DFT results

DFT-PBEsol predicts that LiPtCd2 in Fm-3m has an average DOS within approximately ±0.2 eV of the Fermi level of 0.316 states/eV per atom, an average electron speed at the Fermi level of 10.59 10⁵ m/s, a free-carrier plasma energy averaged over all directions of 7.682 eV and a ⟨ρλ⟩ (orientational average) of 9.364 10⁻¹⁶ Ω m².
DFT-PBEsol gives Sb₂Ga₃N₅ in R3m a calculated VBM–CBM gap of 0.00 eV.
DFT-PBEsol predicts that GaN in Fm3̄m (in the unit cell of ScN) has a mean distance to the closest neighbouring atom of 2.236 angstrom and an average Ga-site bond length (6 nearest neighbors) of 2.236 angstrom.
PW91 predicts that MoSiC₂ in P6₃mc (under biaxial strain of +2% in the (0001) plane) has a volume of 12.1 Å³ per atom.
DFT-HSE06 gives Hf₂TiS₆ in P3̄m1 (under biaxial strain of +1.6% in the (0001) plane) a calculated VBM–CBM gap of 1.03 eV.
DFT-PBEsol gives matlockite (PbFCl) in P4/nmm (-2% biaxial strain in the (100) plane) a calculated VBM–CBM gap of 3.35 eV. In experiments on unstrained PbFCl (P4/nmm), the band gap is 5.2 eV (single crystal, reflection spectroscopy).
DFT-PBE gives galena (PbS) a density ρ of 7.330 g/cc, a mean distance to the closest neighbouring atom of 3.004 angstrom, a lattice parameter a of 6.007 angstrom and an average S-site bond length (6 nearest neighbors) of 3.004 angstrom. As measured, it has a density of 7.6 g/cm³ (rock salt, 300 K) and a = 5.936 Å (cubic, 299 K).
DFT-PBEsol gives Rb3CrH6 in I4/mmm a total magnetic moment per atom of 0.30 μB per atom.
MACE-MPA-0 (machine-learned potential) predicts that La₂O₃ in Pnma has a heat of formation of -3.52 eV atom⁻¹. Experimentally, La2O3 (A-type, P-3m1) has a formation enthalpy of -1793.7 kJ/mol (298 K).
Tersoff (force field) predicts that GeSi₄ in R3m (under biaxial strain of +2% in the (101̄0) plane, other dimensions fixed) has a total energy per atom referenced to zero strain of 11.07 meV per atom and an average in-plane stress (σxx + σyy)/2 (tensile > 0) of 4.147 GPa.
DFT-PBEsol gives Lu₃Mn₃Ga₂Si in P6̄ (under biaxial strain of -3% in the (0001) plane) a strain component in the direction normal to (0001) of 3.372 %.
PET-OMat-S (machine-learned potential) gives In₂AlGaN₄ in Cm (under biaxial strain of +1% in the (100) plane) a total energy per atom referenced to zero strain of 2.520 meV per atom and an average in-plane stress (σxx + σyy)/2 (tensile > 0) of 2.951 GPa.